{"compound": "HfSeTe", "space_group": "P3m1", "system": "sheet, 3 layers", "method": "vdW-DF-cx", "calculated bandgap [eV]": 0.0}
{"compound": "Pt", "space_group": "Fm-3m", "system": "(001) surface, 11.9 Å film", "method": "PBE", "surface energy σ [J/m2]": 1.9, "measured": "Pt (Fm-3m): mean surface energy 2.28 J/m² (polycrystal)"}
{"compound": "monoclinic Sc3GaBAl3N8", "space_group": "Pm", "method": "r2SCAN", "remark": "doubtful: the cell and its end members may not have kept one structure", "Sc3Ga2Al3N8–Sc3B2Al3N8 mixing energy (Pm endmembers as reference) [meV/atom]": 33.61}
{"compound": "orthorhombic Ga3PAs2", "space_group": "Pmn21", "system": "(100) slab, 4.0 Å film", "method": "PBEsol+D3(BJ)", "IP [eV]": 5.3}
{"compound": "tetragonal Sr2H2ClBr", "space_group": "P4mm", "system": "neutral hydrogen vacancy defect (Vac_H), 24-atom cell", "method": "TASK", "total magnetization of the cell [μB]": 1, "highest spin moment of any atom [μB]": 0.039}
{"compound": "rhombohedral InAlS3", "space_group": "R3c", "system": "(11-20) slab, 12.7 Å film", "method": "HSE06+D3(BJ)", "calculated E_g (direct) [eV]": 2.451}
{"compound": "triclinic PdPt3Al3Ge", "space_group": "P1", "method": "PW91", "density of electronic states g(E) within roughly 0.4 eV on either side of the Fermi level [states/eV per atom]": 0.231}
{"compound": "monoclinic ordered MgSe0.25Te0.75", "space_group": "Cm", "system": "(010) slab, 9.0 Å film", "method": "PBE", "calculated bandgap [eV]": 2.5}
{"compound": "orthorhombic Zn5S2SeTe2", "space_group": "Imm2", "system": "(010) slab, 4.1 Å film", "method": "PBE", "electron affinity (EA) [eV]": 3.5}
{"compound": "monoclinic CaIn2Si2", "space_group": "P2", "method": "PBEsol", "a [Å]": 4.347, "lattice parameter b [Å]": 7.156, "c-axis lattice parameter [Å]": 4.360}
{"compound": "arsenopyrite (FeAsS)", "method": "PBEsol", "atomic volume [Å^3/atom]": 14, "measured": "volume 14.62 Å³/atom (diffraction)"}
{"compound": "RuRhAl2", "space_group": "P4/mmm", "system": "(110) surface, 8.5 Å film", "method": "PBE", "vacuum work function [eV]": 4.7}
{"compound": "α-Sr2VO4", "system": "(001) slab, 6.3 Å film", "method": "AM05", "vacuum work function [eV]": 1.2}
{"compound": "LiRuGa2", "system": "(110) film, about 11 Å thick, with Ge for the outermost Ga", "method": "PBE", "vacuum work function [eV]": 4.2}
{"compound": "monoclinic Fe4Co", "space_group": "C2/m", "method": "PBEsol", "net spin moment [μB/atom]": 2.3}
{"compound": "BaPbSr2Sn4O12", "space_group": "I4/mmm", "method": "r2SCAN", "ρ [g/cm^3]": 7.213, "nearest-neighbor distance averaged over all atoms [Å]": 2.204, "a [Å]": 5.781, "c-axis lattice parameter [Å]": 16.35, "mean separation ⟨d⟩ between barium and its 12 closest neighbors [Å]": 2.916, "mean separation ⟨d⟩ between lead and its 12 closest neighbors [Å]": 2.906}
{"compound": "monoclinic Hf6CN5", "space_group": "C2/m", "system": "(100) slab, 20.3 Å film", "method": "AM05", "remark": "doubtful: it includes the strain energy of another functional's geometry", "surface energy σ [J/m2]": 1.6}
{"compound": "Zn4Ge2SnSiN8", "space_group": "P1", "method": "PBE", "atomic volume [Å^3/atom]": 12}
{"compound": "monoclinic PdTaNbS6", "space_group": "Cm", "method": "LDA", "heat of formation [eV per atom]": -1.1}
{"compound": "wurtzite GaAs", "system": "(11-20) slab, 6.0 Å film", "method": "HSE06@PBE", "calculated bandgap [eV]": 1.4, "measured": "bulk GaAs (phase not stated): band gap 1.42 eV (crystalline material)"}
{"compound": "monoclinic ordered Zr0.5Ti0.5O2", "space_group": "C2/m", "system": "(100) slab, 6.1 Å film", "method": "PBEsol", "IP [eV]": 7.7}
{"compound": "orthorhombic ordered InP0.5As0.5", "space_group": "Pmm2", "system": "neutral arsenic-on-indium antisite defect (As_In) (site 4 of 6), 24-atom cell, from the pure elements", "method": "PBEsol", "defect formation energy [eV]": 1.8}
{"compound": "SnGeTe2", "space_group": "Cm", "system": "(010) surface, 6.4 Å film", "method": "revPBE", "IP [eV]": 4.7}
{"compound": "orthorhombic RuCo3Ni2", "space_group": "Pmmm", "system": "(110) slab, 6.1 Å film", "method": "PBEsol", "vacuum work function [eV]": 5.2}
{"compound": "rock-salt LiCl", "space_group": "Fm-3m", "system": "(001) slab, 10.2 Å film", "method": "PBE", "remark": "doubtful: it includes the strain energy of another functional's geometry", "surface energy σ [J/m2]": 0.1}
{"compound": "trigonal ordered Cd0.5Zn0.5O", "space_group": "P3m1", "system": "substitutional nitrogen on the oxygen site (N_O) (next to 3 Cd and 1 Zn), under -2.4% of biaxial strain in the (0001) plane (on the ordered crystal's own axes), 5.56% N", "method": "PBEsol", "remark": "doubtful", "total magnetization of the cell [μB]": 1.074, "highest spin moment of any atom [μB]": 0.434}
{"compound": "rhombohedral ordered InP0.75As0.25", "space_group": "R3m", "system": "neutral indium self-interstitial (In_i), 32-atom cell", "method": "LDA", "calculated ε(lowest unoccupied) − ε(highest occupied) [eV]": 0.000}
{"compound": "trigonal CaPb3I8", "space_group": "P-3m1", "system": "two-dimensional structure, 1 layer", "method": "HSE06@PBE", "IP [eV]": 6.8}
{"compound": "rhombohedral ordered Hg0.2Zn0.8S", "space_group": "R3m", "method": "PBEsol", "calculated largest energy gap near the Fermi level [eV]": 0.884, "calculated ε(lowest unoccupied) − ε(highest occupied) [eV]": 0.884}
{"compound": "orthorhombic TiMo", "space_group": "Cmmm", "system": "(010) slab, 18.4 Å film", "method": "r2SCAN", "remark": "doubtful: it includes the strain energy of another functional's geometry", "surface energy σ [J/m2]": 2.4}
{"compound": "La2ScTl9", "space_group": "P-3m1", "method": "MACE-MPA-0 (machine-learned potential)", "heat of formation [eV per atom]": -0.3}
{"compound": "half-Heusler TiPtGe", "space_group": "F-43m", "system": "Ir substituting for Pt, 1 in 8", "method": "PBE", "remark": "doubtful", "total magnetization of the cell [μB]": 0.353, "highest spin moment of any atom [μB]": 0.034}